We ran r²SCANh on monoclinic YGa4N5 (space group #12) and found that its computed minimum direct energy gap is 2.708 eV.
When a nanosheet of InSbSeTe2 is calculated with DFT-PBE, the computed minimum direct energy gap is 0.891 eV.
When HP3-SiS2 (using the GeS2 cell parameters) is calculated with r²SCAN+D3(BJ), the computed minimum direct energy gap is 3.636 eV.
We ran DFT-PBE on trigonal ordered Mg0.125Hg0.125Zn0.75S (space group #156) and found that its computed minimum direct energy gap is 1.199 eV.
We ran hybrid DFT (HSE06) on zinc-blende HfC (space group #216) and found that its computed minimum direct energy gap is 0.924 eV.
We ran DFT-PBEsol on Pb2ScTaS6 (space group C2/m) (+1% uniaxial strain along [100]) and found that its computed minimum direct energy gap is 0.659 eV.
We ran mBJ on orthorhombic ordered InSe0.5S0.5 (space group #31) (biaxially strained by +0.8% in the (001) plane) and found that its computed minimum direct energy gap is 2.187 eV.
When Cd3In2SiO8 (space group Cm) is calculated with HSE06@PBE, the computed minimum direct energy gap is 1.633 eV.
We ran GLLB-SC on Ruddlesden-Popper Ba2SnO4 (biaxially strained by -3.6% in the (001) plane) and found that its computed minimum direct energy gap is 5.471 eV.
When tetragonal LiCuBr2 (space group #115) is calculated with HSE03, the computed minimum direct energy gap is 3.266 eV.
We ran GFN1-xTB (tight binding) on orthorhombic ordered Hf0.25Ti0.75O2 (space group #71) (+1.5% axial strain in the [010] direction) and found that its computed minimum direct energy gap is 1.526 eV.
We ran DFT-PBEsol on NaNbO3 (space group R3m) (+2.4% biaxial strain in the (0001) plane) and found that its computed minimum direct energy gap is 3.332 eV. As measured, unstrained NaNbO3 (Pbcm) has a smallest direct gap of 4.45 eV (295 K, spectroscopic ellipsometry).